compound; space group; system; theory; computed band gap Eg [eV]; experiment
2H β-gallium selenide; -; uniaxial strain ε = -0.75% along [1-100]; GLLB-SC; 1.87; unstrained GaSe (P63/mmc): band gap 2.0 eV
ScSn2TaO6; Amm2, #38; -; HSE06; 3.23; -
BaTiAsPS8; P3, #143; -; PBEsol; 0.53; -
NaLiAl2Se4; I-4, #82; -; DD-RSH-CAM; 4.69; -
AlSnS2; R-3m, #166; -; HSE06; 0.00; -
La3GdY4Bi4; C2/m, #12; -; HSE06; 0.00; -
Cs2SnHgBr6; R-3; +2.4% biaxial strain in the (0001) plane; GW (G0W0 from HSE06); 1.42; -
ScTiSnN; P-3m1, #164; -; r2SCAN-L; 0.00; -